Computed values

[PBE0] Mg1 O3 Zn2 [I-4m2], under -2.4% of biaxial strain in the (001) plane: theoretical maximum gap around the Fermi energy = 3.874 eV, theoretical occupied-unoccupied gap = 3.874 eV [expt.: Mg1 O3 Zn2 (alloy, P63mc): band gap 3.99 eV (film, optical transmission)]
[PBEsol] rock-salt NiH(001) slab, 9.2 Å film: work function = 4.98 eV
[PBEsol] Al1 In1 N3 Y1(11-20) slab [P3m1], 9.7 Å film: surface energy per unit area = 1.69 J/m2
[r²SCAN] Al2 As2 Ga1 In2 Sb3 [Pm] (remark: doubtful: the gap is so narrow that the bands may be inverted): harmonic mean of the directional hole effective masses = 0.103 m₀
[PBEsol] ordered InSb0.25As0.75 [P-43m], Cd at the In position, 25% Cd: cell parameter a = 6.172 Å, average distance from the dopant site to its 4 nearest neighbors = 2.665 Å, relative change in volume per atom = -1.518 %
[r²SCAN] SnSi3 [P3m1], (11-20) surface, 4.0 Å film, hydrogen-capped: surface formation energy with respect to the bulk and H2 molecules = 0.141 J/m2
[PBE] 3R-WS2 [R3m], freestanding sheet, 1 layer: EA = 3.75 eV
[rev-vdW-DF2] 1T-TiSe2 [P-3m1]: average DOS within approximately ±0.2 eV of the Fermi level = 0.339 states/eV per atom, avg. Fermi velocity v_F = 3.748 10⁵ m/s
[LDA] CsBi2 [Fd-3m], Cd substituting for Bi, 1 in 16 (remark: doubtful: it includes the strain energy of another functional's geometry): substitutional energy = 0.52 eV
[PBEsol] ordered Cd0.25Hg0.75Te [P-43m] (remark: doubtful): Hill-averaged shear modulus G_H = 11.15 GPa, E_VRH = 30.71 GPa, Poisson's ratio (Voigt–Reuss–Hill average) = 0.378, polycrystalline longitudinal sound velocity = 2.774 km s⁻¹, S-wave velocity of the polycrystalline material = 1.230 km s⁻¹, Θ_D (elastic) = 127.0 K
[HSE06@PBE] α-MgH2(001) slab [P42/mnm], 12.0 Å film: EA = 1.72 eV
[r2SCAN+rVV10] Co3 Ge1 Mo3 Si2 Sn1 [Pm]: theoretical electronic band gap = 0.00 eV
[HSE06@PBE] Hf1 O4 Sn1(010) slab [Cmmm], 13.6 Å film: theoretical electronic band gap = 3.66 eV
[vdW-DF-cx] PbFCl-type BaFCl(100) slab, 8.9 Å film: VBM depth below vacuum = 6.20 eV
[PBEsol] ordered Si0.5Ge0.5 [C2/c]: closest contact distance among atoms other than hydrogen = 2.353 Å
[rSCAN] Sb2 Se1 Te2 [Pm]: theoretical electronic band gap = 0.41 eV [expt.: Sb2 Se1 Te2 (alloy, R-3m): band gap 0.24 eV (300 K, infrared transmission)]
[HSE06] B1 In1 N1 P1(11-20) slab [R3m], 5.1 Å film: EA = 4.73 eV
[PBE] Mo2 N3 Ta1 [R32]: average DOS within approximately ±0.4 eV of the Fermi level = 0.506 states/eV per atom
[HSE06@PBE] Zn2SSe [Pmc21], (010) surface, 6.8 Å film: theoretical electronic band gap = 2.81 eV
[PBE] MgSiO3 [C2/m], (100) surface, 10.4 Å film: EA = 3.46 eV
[PBEsol] Al4 Cu3 Ni1 [Pmmm], neutral vacancy on the Cu sublattice (14-fold site), 32-atom cell: mean outward displacement of first-shell atoms from the defect site = -0.036 Å, maximum displacement of a host atom from its unrelaxed position = 0.125 Å
[rSCAN] Al1 As1 Ga2 P2(11-20) slab [P3m1], 7.8 Å film (remark: doubtful: it includes the strain energy of another functional's geometry): surface energy per unit area = 0.85 J/m2
[PET-MAD-S 1.6 (machine-learned potential)] Nb1 Se2 Te6 W3 [Pm] (remark: doubtful: it includes the strain energy of another functional's geometry): formation energy per atom = -0.27 eV atom⁻¹
[PBE] K [Im-3m], (111) surface, 9.0 Å film: theoretical electronic band gap = 0.00 eV [expt.: bulk K (Im-3m): band gap 0 eV (a metal, no gap)]
[r²SCAN] C54 TiSi2(001) slab, 12.8 Å film: surface energy per unit area = 2.02 J/m2
[PBEsol] PdNi [C2/m], (100) surface, 4.3 Å film: average DOS within approximately ±0.2 eV of the Fermi level = 1.723 states/eV per atom, spin polarization around the Fermi energy = -76.92 %, maximum local spin moment = 0.892 Bohr magnetons
[PBEsol] WMoSi4 [Cmmm], (010) surface, 3.9 Å film: surface energy per unit area = 2.63 J/m2
[PBEsol] Bi1 Co2 Sb1 Zr2 [P-4m2]: alloy formation enthalpy from the F-43m parent compounds ZrCoBi and ZrCoSb = 3.160 meV atom⁻¹
[LDA] YAlO3 [R-3c], (11-20) surface, 7.9 Å film: VBM depth below vacuum = 6.73 eV
[PBEsol] Fe4 Hf1 Sc1 [F-43m], neutral vacancy on the Fe sublattice, 24-atom cell: mean outward displacement of first-shell atoms from the defect site = -0.006 Å, maximum displacement of a host atom from its unrelaxed position = 0.041 Å
[LDA] In1 Sb1 [Pmmn] (remark: doubtful): average DOS within approximately ±0.2 eV of the Fermi level = 0.580 states/eV per atom, avg. Fermi velocity v_F = 8.865 10⁵ m/s
[PBEsol] K1 Nb1 Se2 [P63/mmc], As at the Se position, under -2% of biaxial strain in the (0001) plane, 1 in 16: theoretical maximum gap around the Fermi energy = 0.674 eV, theoretical occupied-unoccupied gap = 0.000 eV